Relaxed structures from a DFT study of interstitial Pd in GaP (F-43m)

They can include metastable forms and reference structures, such as a clean host or a free molecule. Learned potentials proposed many of the starting structures, and made any amorphous part.

A periodic cell (Ga27P27Pd, charge +2, net moment 2 μB), relaxed in HSE06 with forces of up to 0.18 eV/Å left:
55
Lattice="-8.178 0 8.178 0 8.178 8.178 -8.178 8.178 0" pbc="T T T"
Ga -2.719 2.731 0.037
Ga -8.179 8.185 0.032
Ga -5.425 2.727 2.745
Ga -2.724 5.393 2.738
Ga -8.177 5.487 2.742
Ga -5.529 8.199 2.729
Ga -8.183 10.912 2.747
Ga -10.892 8.193 2.752
P -4.092 4.085 4.118
P -6.822 6.823 4.118
P -9.534 9.554 4.106
Ga -8.176 2.735 5.467
Ga -10.898 5.485 5.463
Ga -5.459 5.455 5.453
Ga -13.609 8.188 5.46
Ga -8.184 8.197 5.457
Ga -10.894 10.91 5.457
Ga -2.716 8.188 5.595
Ga -5.483 11.012 5.567
Ga -8.09 13.61 5.557
P -6.817 4.099 6.82
P -9.524 6.822 6.82
P -4.107 6.798 6.84
P -6.803 9.527 6.841
P -12.277 9.569 6.812
P -9.548 12.272 6.839
Ga -10.911 8.199 8.111
Ga -5.468 2.733 8.174
Ga -13.603 5.492 8.215
Ga -8.187 5.452 8.178
Ga -5.429 8.2 8.213
Ga -8.076 11.011 8.162
Ga -10.886 13.654 8.207
P -9.501 9.571 9.443
P -9.523 4.086 9.549
P -6.803 6.797 9.53
P -15.009 9.569 9.543
P -12.293 12.284 9.526
P -12.231 6.858 9.59
P -4.071 9.544 9.567
P -6.773 12.306 9.597
P -9.542 15.007 9.565
Ga -8.047 8.183 10.927
Ga -10.904 11.051 10.917
Ga -13.614 13.655 10.932
Pd -10.619 8.494 11.203
P -9.506 6.71 12.306
P -12.378 9.575 12.317
P -6.791 9.564 12.301
P -14.983 12.277 12.272
P -9.52 12.294 12.298
P -12.256 15.004 12.28
P -9.519 9.563 15.032
P -12.225 12.307 15.044
P -14.956 15.027 15.037

A periodic cell (Ga27P27Pd, charge +2), relaxed in HSE06 with forces of up to 0.19 eV/Å left:
55
Lattice="-8.178 0 8.178 0 8.178 8.178 -8.178 8.178 0" pbc="T T T"
Ga -2.719 2.731 0.039
Ga -8.174 8.187 0.034
Ga -5.426 2.735 2.745
Ga -2.728 5.405 2.732
Ga -8.175 5.479 2.74
Ga -10.894 8.191 2.745
Ga -8.184 10.903 2.744
Ga -5.516 8.18 2.759
P -4.086 4.085 4.117
P -6.832 6.802 4.124
P -9.536 9.544 4.106
Ga -8.169 2.715 5.471
Ga -5.465 5.44 5.458
Ga -10.902 5.48 5.466
Ga -13.609 8.185 5.47
Ga -8.181 8.196 5.461
Ga -10.896 10.905 5.458
Ga -2.797 8.244 5.614
P -6.812 4.076 6.83
P -9.517 6.8 6.808
P -12.257 9.548 6.821
P -6.807 9.541 6.835
P -9.555 12.299 6.809
P -4.112 6.77 6.856
Ga -10.881 8.179 8.124
Ga -8.182 5.441 8.176
Ga -13.601 5.51 8.217
Ga -5.437 8.207 8.204
Ga -13.638 10.886 8.18
Ga -8.111 11.07 8.151
Ga -10.887 13.648 8.216
P -9.434 9.528 9.416
P -6.782 6.769 9.528
P -12.282 12.255 9.537
P -9.523 4.083 9.552
P -12.232 6.851 9.586
P -4.08 9.542 9.565
P -14.997 9.55 9.56
P -6.77 12.308 9.586
P -9.536 15 9.567
Ga -8.028 8.236 10.851
Ga -10.896 11.056 10.936
Ga -13.604 13.649 10.935
Pd -10.575 8.562 11.24
P -9.53 6.748 12.285
P -6.777 9.555 12.295
P -15.013 12.299 12.262
P -9.512 12.279 12.308
P -12.251 15.003 12.281
P -12.402 9.533 12.381
Ga -13.675 11.072 13.714
Ga -16.312 13.661 13.689
P -9.524 9.556 15.04
P -12.231 12.305 15.05
P -14.968 15.02 15.032

A periodic cell (Ga27P27Pd), relaxed in DD-RSH-CAM:
55
Lattice="-8.178 0 8.178 0 8.178 8.178 -8.178 8.178 0" pbc="T T T"
Ga -2.656 2.648 0.042
Ga -5.42 5.429 0.025
Ga -2.678 0.006 2.683
Ga -0.029 2.656 2.669
P -4.079 4.08 4.082
P -6.805 6.805 4.085
P -9.533 9.521 4.087
Ga -5.436 0.035 5.432
Ga -5.444 5.442 5.446
Ga -0.021 5.435 5.423
Ga -8.164 8.168 5.449
Ga -10.893 10.898 5.442
Ga -10.868 5.448 5.463
Ga -5.446 10.865 5.455
P -6.809 4.083 6.809
P -9.527 6.821 6.82
P -4.082 6.806 6.808
P -12.253 9.548 6.815
P -6.815 9.531 6.817
P -9.535 12.257 6.81
Ga -8.172 5.446 8.171
Ga -10.896 8.18 8.175
Ga -5.447 8.17 8.167
Ga -13.622 10.904 8.173
Ga -8.173 10.901 8.173
Ga -10.9 13.62 8.168
P -9.527 4.077 9.536
P -12.249 6.816 9.543
P -6.822 6.823 9.525
P -14.973 9.513 9.522
P -9.54 9.546 9.538
P -4.081 9.519 9.54
P -12.261 12.264 9.537
P -6.808 12.255 9.538
P -9.519 14.969 9.524
Ga -10.894 5.441 10.896
Ga -5.463 5.452 10.865
Ga -13.617 8.167 10.904
Ga -8.177 8.182 10.895
Ga -10.903 10.905 10.903
Ga -5.439 10.897 10.895
Ga -8.166 13.618 10.902
P -15.075 12.208 12.179
P -12.223 15.057 12.214
P -9.542 6.817 12.251
P -12.259 9.533 12.262
P -6.817 9.549 12.252
P -9.537 12.263 12.262
Ga -10.901 8.169 13.619
Ga -8.174 10.903 13.622
Pd -13.518 13.433 13.558
P -9.514 9.511 14.979
P -14.99 15.005 14.993
P -12.17 12.193 15.093
Ga -16.344 16.34 16.35

A periodic cell (Ga27P27Pd, charge +4), relaxed in DD-RSH-CAM:
55
Lattice="-8.178 0 8.178 0 8.178 8.178 -8.178 8.178 0" pbc="T T T"
Ga -5.417 5.416 0.1
Ga -0.104 2.674 2.616
Ga -5.447 2.735 2.735
Ga -8.159 5.44 2.749
Ga -2.753 5.427 2.735
Ga -5.456 8.147 2.751
P -4.1 4.072 4.098
P -6.812 6.788 4.094
P -9.545 9.509 4.123
Ga -5.433 0.171 5.426
Ga -2.755 2.722 5.435
Ga -5.462 5.439 5.449
Ga -0.194 5.407 5.42
Ga -8.177 2.738 5.46
Ga -10.812 5.426 5.488
Ga -8.159 8.145 5.452
Ga -2.751 8.149 5.457
Ga -5.426 10.798 5.488
P -6.813 4.072 6.807
P -9.519 6.809 6.833
P -4.1 6.782 6.802
P -6.83 9.492 6.83
P -12.228 9.52 6.875
P -9.553 12.201 6.862
Ga -5.481 2.731 8.163
Ga -8.174 5.429 8.157
Ga -2.756 5.454 8.158
Ga -10.875 8.145 8.213
Ga -5.452 8.143 8.155
Ga -0.108 8.251 8.198
Ga -8.151 10.871 8.202
Ga -2.75 10.906 8.162
P -9.575 4.094 9.507
P -6.852 6.813 9.513
P -14.964 9.501 9.538
P -4.135 9.541 9.507
P -12.23 12.205 9.541
P -9.543 14.928 9.539
P -12.253 6.808 9.566
P -9.533 9.522 9.556
P -6.825 12.234 9.562
Ga -5.471 5.435 10.722
Ga -2.697 8.256 10.785
Ga -8.181 8.164 10.909
Ga -10.886 10.875 10.937
P -9.574 6.808 12.235
P -6.843 9.548 12.243
P -12.257 9.496 12.258
P -14.986 12.116 12.284
P -9.525 12.24 12.258
P -12.155 14.968 12.279
Pd -14.025 14.002 13.266
P -9.576 9.543 14.952
P -12.291 12.268 14.965
P -14.988 14.957 15.123

A periodic cell (Ga27P27Pd, charge +1, net moment 1 μB), relaxed in DD-RSH-CAM with forces of up to 0.10 eV/Å left:
55
Lattice="-8.178 0 8.178 0 8.178 8.178 -8.178 8.178 0" pbc="T T T"
Ga -5.463 5.441 0.048
Ga -2.652 0.098 2.656
Ga -5.44 2.713 2.727
Ga -2.721 5.432 2.724
Ga -5.439 8.146 2.726
P -4.082 4.068 4.085
P -6.803 6.788 4.085
P -9.503 9.542 4.102
Ga -5.437 0.061 5.438
Ga -8.159 2.716 5.443
Ga -10.844 5.444 5.42
Ga -5.442 5.431 5.445
Ga -8.161 8.147 5.448
Ga -2.722 8.145 5.441
Ga -5.441 10.831 5.445
Ga -10.902 10.891 5.443
Ga -0.043 5.441 5.466
P -6.802 4.069 6.805
P -9.526 6.792 6.811
P -4.08 6.788 6.806
P -12.244 9.512 6.82
P -6.811 9.505 6.815
P -9.538 12.223 6.819
Ga -8.217 0.089 8.22
Ga -10.873 2.714 8.187
Ga -8.162 5.433 8.163
Ga -10.889 8.144 8.174
Ga -5.445 8.146 8.163
Ga -13.619 10.894 8.161
Ga -8.17 10.867 8.174
Ga -10.898 13.61 8.162
P -9.529 4.084 9.532
P -12.251 6.792 9.541
P -6.809 6.791 9.527
P -9.531 9.507 9.534
P -4.098 9.54 9.508
P -12.242 12.227 9.526
P -6.816 12.224 9.542
P -9.527 14.962 9.531
P -14.958 9.538 9.553
Ga -5.415 5.446 10.841
Ga -8.18 2.719 10.875
Ga -8.172 8.145 10.89
Ga -10.891 10.869 10.895
Ga -8.16 13.61 10.903
P -6.818 9.514 12.246
P -14.994 12.216 12.249
P -9.524 12.228 12.247
P -12.159 15.021 12.159
P -9.536 6.792 12.254
P -12.249 9.504 12.253
Pd -13.599 13.813 13.612
P -9.55 9.537 14.961
P -12.247 12.213 15.001
P -15.07 15.007 15.074

A periodic cell (Ga27P27Pd, charge +3, net moment 1 μB), relaxed in DD-RSH-CAM:
55
Lattice="-8.178 0 8.178 0 8.178 8.178 -8.178 8.178 0" pbc="T T T"
Ga -0.094 0.095 0.034
Ga -5.438 5.424 0.084
Ga -2.691 0.096 2.63
Ga -0.082 2.697 2.643
Ga -5.453 2.729 2.734
Ga -8.163 5.44 2.746
Ga -2.747 5.429 2.733
Ga -5.456 8.145 2.741
P -4.098 4.068 4.093
P -6.813 6.791 4.095
P -9.537 9.52 4.114
Ga -5.447 0.146 5.445
Ga -2.749 2.719 5.436
Ga -5.46 5.433 5.446
Ga -8.175 2.731 5.458
Ga -10.825 5.425 5.472
Ga -0.167 5.443 5.469
Ga -8.168 8.145 5.452
Ga -2.754 8.149 5.454
Ga -5.435 10.809 5.477
P -6.813 4.071 6.809
P -9.525 6.8 6.83
P -4.102 6.78 6.806
P -6.831 9.495 6.826
P -12.233 9.512 6.857
P -9.557 12.194 6.853
Ga -5.475 2.72 8.161
Ga -8.177 5.427 8.162
Ga -2.749 5.447 8.162
Ga -10.881 8.141 8.206
Ga -5.453 8.148 8.156
Ga -8.157 10.866 8.202
P -9.576 4.089 9.512
P -6.839 6.804 9.512
P -14.972 9.517 9.549
P -4.13 9.544 9.508
P -12.237 12.194 9.531
P -9.545 14.938 9.538
P -12.257 6.8 9.56
P -9.533 9.511 9.555
P -6.828 12.234 9.562
Ga -5.433 5.452 10.743
Ga -8.178 8.15 10.908
Ga -10.886 10.868 10.93
P -9.572 6.805 12.247
P -6.84 9.534 12.248
P -12.148 14.97 12.241
P -12.263 9.498 12.257
P -14.998 12.124 12.27
P -9.525 12.235 12.258
Pd -13.999 13.982 13.271
P -9.579 9.543 14.954
P -12.295 12.269 14.967
P -15.027 14.964 15.118
Ga -10.929 10.912 16.335

A periodic cell (Ga27P27Pd, charge +2, net moment 2 μB), relaxed in DD-RSH-CAM with forces of up to 0.12 eV/Å left:
55
Lattice="-8.178 0 8.178 0 8.178 8.178 -8.178 8.178 0" pbc="T T T"
Ga -2.717 2.729 0.037
Ga -8.18 8.185 0.032
Ga -5.425 2.726 2.746
Ga -2.723 5.397 2.74
Ga -8.178 5.486 2.742
Ga -5.526 8.201 2.73
Ga -8.183 10.912 2.747
Ga -10.892 8.192 2.752
P -4.091 4.086 4.117
P -6.821 6.824 4.117
P -9.534 9.555 4.106
Ga -8.176 2.735 5.466
Ga -10.897 5.485 5.463
Ga -5.46 5.455 5.453
Ga -13.609 8.188 5.459
Ga -8.184 8.197 5.457
Ga -10.894 10.91 5.457
Ga -2.717 8.186 5.592
Ga -5.482 11.011 5.568
Ga -8.09 13.61 5.558
P -6.818 4.1 6.819
P -9.525 6.823 6.82
P -4.109 6.797 6.84
P -6.803 9.526 6.841
P -12.277 9.569 6.812
P -9.549 12.272 6.84
Ga -10.91 8.2 8.114
Ga -5.469 2.732 8.173
Ga -13.602 5.493 8.216
Ga -8.188 5.452 8.178
Ga -5.428 8.199 8.213
Ga -8.075 11.01 8.164
Ga -10.887 13.654 8.207
P -9.499 9.574 9.446
P -9.523 4.087 9.55
P -6.802 6.796 9.529
P -15.009 9.569 9.542
P -12.295 12.285 9.524
P -12.232 6.858 9.589
P -4.071 9.544 9.568
P -6.772 12.307 9.598
P -9.542 15.008 9.565
Ga -8.051 8.181 10.926
Ga -10.906 11.047 10.915
Ga -13.614 13.654 10.931
Pd -10.621 8.491 11.2
P -9.503 6.714 12.31
P -12.375 9.578 12.32
P -6.793 9.563 12.3
P -14.983 12.277 12.271
P -9.521 12.292 12.297
P -12.256 15.005 12.279
P -9.519 9.562 15.03
P -12.224 12.308 15.045
P -14.956 15.028 15.039

A periodic cell (Ga27P27Pd, charge +2), relaxed in DD-RSH-CAM with forces of up to 0.15 eV/Å left:
55
Lattice="-8.178 0 8.178 0 8.178 8.178 -8.178 8.178 0" pbc="T T T"
Ga -2.717 2.732 0.034
Ga -8.174 8.185 0.032
Ga -5.427 2.728 2.745
Ga -2.721 5.41 2.742
Ga -8.174 5.485 2.742
Ga -8.178 10.91 2.746
Ga -10.894 8.189 2.752
Ga -5.508 8.195 2.756
P -4.09 4.083 4.117
P -6.824 6.81 4.12
P -9.536 9.551 4.103
Ga -8.178 2.724 5.466
Ga -5.462 5.448 5.458
Ga -10.896 5.484 5.468
Ga -13.609 8.188 5.466
Ga -8.184 8.196 5.456
Ga -10.897 10.908 5.46
Ga -8.129 13.648 5.519
Ga -2.778 8.234 5.592
P -6.816 4.081 6.822
P -9.519 6.81 6.817
P -6.807 9.527 6.837
P -12.266 9.555 6.821
P -9.55 12.288 6.815
P -4.107 6.779 6.851
Ga -10.884 8.195 8.132
Ga -5.462 2.723 8.18
Ga -8.183 5.445 8.178
Ga -13.601 5.508 8.219
Ga -5.433 8.204 8.211
Ga -8.105 11.057 8.155
Ga -10.888 13.649 8.208
P -9.445 9.545 9.431
P -6.792 6.776 9.532
P -12.277 12.263 9.539
P -9.524 4.083 9.552
P -12.232 6.845 9.585
P -4.07 9.542 9.566
P -14.999 9.553 9.553
P -6.77 12.304 9.591
P -9.542 14.999 9.566
Ga -8.05 8.229 10.869
Ga -10.902 11.038 10.926
Ga -13.612 13.647 10.931
Pd -10.6 8.52 11.216
P -9.512 6.743 12.303
P -6.785 9.557 12.298
P -15.004 12.293 12.27
P -9.524 12.28 12.294
P -12.255 14.994 12.281
P -12.386 9.548 12.371
Ga -13.67 11.058 13.719
P -9.523 9.553 15.036
P -12.231 12.306 15.048
P -14.964 15.017 15.029
